DFT results

formula & space group & case & experiment & functional & remark & volume [Å^3/atom] \\
\hline
Fe4Co3Ni & P4/mmm & - & - & PET-OMat-S (machine-learned potential) & - & 11.5 \\
Sr3Co2O5Cl2 & I4/mmm & -1.5% uniaxial strain along [110] & unstrained Sr3Co2O5Cl2 (I4/mmm): volume 15.33 Å³/atom (diffraction) & PBE+D3(BJ) & - & 14.7 \\
CsCl-type GaIr & - & - & volume 13.55 Å³/atom (diffraction) & SevenNet-0 (machine-learned potential) & - & 14.4 \\
Ag$_3$Na$_3$O$_2$I$_2$ & No. 115 & -1% (001) biaxial strain & - & MACE-MPA-0 (machine-learned potential) & - & 20.3 \\
GeSi$_2$N$_4$ & No. 6 & - & - & GFN1-xTB (tight binding) & - & 11.8 \\
Sn$_2$PbBaO$_6$ & No. 107 & - & - & MACE-MPA-0 (machine-learned potential) & - & 14.5 \\
Ta$_2$ScRb$_2$O$_8$ & No. 123 & - & - & MACE-MPA-0 (machine-learned potential) & - & 16.5 \\
Pb$_2$AsVO$_6$ & No. 25 & - & - & SevenNet-0 (machine-learned potential) & doubtful: it relaxed to a cell whose proportions differ from the given one's by over 8% & 14.8 \\
ordered Si$_{0.25}$Ge$_{0.75}$ & No. 156 & +3% (0001) biaxial strain & - & GFN1-xTB (tight binding) & - & 24.8 \\
CdCo$_3$N & No. 221 & spin polarization neglected & CdCo3N (Pm-3m): volume 11.34 Å³/atom (diffraction) & DFT (PBEsol) & - & 10.7 \\
MoTaN$_2$ & No. 187 & - & - & DFT (PBEsol) & - & 10.3 \\
antiperovskite InSc$_3$B & No. 221 & P = 6 GPa & InSc3B (Pm-3m) at ambient pressure: volume 18.96 Å³/atom (diffraction) & MS2 & - & 19.3 \\
CoFeB & No. 46 & +0.75% (001) biaxial strain & - & DFT-LDA & - & 8.4 \\
ZrO2 & Pca21 & -2.4% uniaxial strain along [100] & unstrained ZrO2 (Pca21): volume 11.28 Å³/atom (diffraction) & DFT (PBEsol) & - & 11.1 \\
alpha-quartz SiO$_2$ & No. 154 & -3% (0001) biaxial strain & unstrained SiO2 (P3221): volume 12.57 Å³/atom (diffraction) & revPBE & - & 12.6 \\
TiZrBa$_2$O$_6$ & No. 123 & uniaxially strained by +1% along [110] & - & DFT (PBEsol) & - & 13.7 \\
ordered PtSe$_{1.5}$Te$_{0.5}$ & No. 156 & - & - & PBE+D3(BJ) & - & 21.2 \\
Tl$_2$CO$_3$ & No. 12 & +3% (010) biaxial strain & - & SevenNet-0 (machine-learned potential) & doubtful: it relaxed to a cell whose proportions differ from the given one's by over 8% & 19.4 \\
SnGe3Si2N8 & Pm & - & - & DFT (PBE) & - & 12.6 \\
ordered Ge$_{0.5}$Si$_{2.5}$N$_4$ & No. 166 & - & - & DFT (PBEsol) & - & 8.6 \\
Ni$_3$PdFe$_2$Mn$_2$ & No. 47 & uniaxially strained by -0.75% along [010] & - & DFT (PBE) & - & 12.5 \\
Ni$_2$FeMn & No. 47 & -1% (001) biaxial strain & - & DFT (PBEsol) & - & 10.8 \\
Ru$_2$B$_3$ & No. 194 & +1% (10-10) biaxial strain & unstrained Ru2B3 (P63/mmc): volume 9.36 Å³/atom (diffraction) & r2SCAN meta-GGA & - & 9.5 \\
MoWNb$_2$Se$_8$ & No. 44 & -4.5% (010) biaxial strain & - & PBE+D3(BJ) & - & 19.0 \\